First-principles data

compound, symmetry, system, experiment, functional, theoretical band gap [eV]
W3Mo, P2/m, +1.5% uniaxial strain along [100], -, LDA, 0.0
Ti2Ga2SnGe, P4mm, -3.6% biaxial strain in the (001) plane, -, revPBE, 0.0
Ga4Te2SeS, No. 156, -, -, PBE+D4, 0.4
VFeNiGe, No. 216, -, -, LDA, 0.0
Hf3SiO8, P2/m, -, -, PBE, 3.0
VNbSe4, No. 65, +2% (001) biaxial strain, -, MS2, 0.0
rock-salt LiCl, -, "+2% equibiaxial strain in (001), other strain components zero", "unstrained LiCl (rock salt, Fm-3m): band gap 9.4 eV (mostly low-temperature values)", GW (G0W0@PBE), 8.9
tetragonal BaTiO3, No. 99, -, "band gap 3.2 eV (tetragonal, approximate)", GW (G0W0@PBE), 3.4
GaAlN2, No. 160, -, -, LDA, 2.9
CdSMoO6, -, sheet, -, r2SCAN+rVV10, 3.3
ThCr2Si2-type BaCo2As2, No. 139, -, "band gap 0 eV (metallic, no gap)", AM05, 0.0
HfZrO4, No. 88, -, -, HSEsol, 5.9
HfW2N3, No. 139, -, -, PBEsol, 0.0
Li8HfO6, R-3, -0.8% biaxial strain in the (0001) plane, -, HSE06@PBE, 7.4
alpha-Ti3AlC2, -, -, "band gap 0 eV (MAX phase, a metal, no gap)", WC, 0.0
PbO, -, "sheet, +2.4% in-plane uniaxial strain perpendicular to the shortest lattice vector, other dimensions fixed", -, HSE03, 3.5
NaCuO, No. 139, -1.2% (001) biaxial strain, -, optB86b-vdW, 1.3
rutile MgF2, -, -, optical gap 11.8 eV (single crystal), GW (G0W0@PBE), 11.4
In2Ga3PAs4, No. 160, -, -, r2SCAN, 0.4
CoPt3Ni2Si3, I-4m2, -, -, AM05, 0.0
zinc-blende GaP, No. 216, -, "band gap 2.3 eV (zinc-blende, indirect)", PBEsol+D3(BJ), 1.5
InGa3O6, R3, -, (In0.25Ga0.75)2O3 (alloy): band gap 4.55 eV (PLD film), GW (G0W0@PBE), 3.7
IrAu3N, No. 221, -, -, PBEsol, 0.0
BiIn2GaO6, R3, -, -, HSEsol, 2.8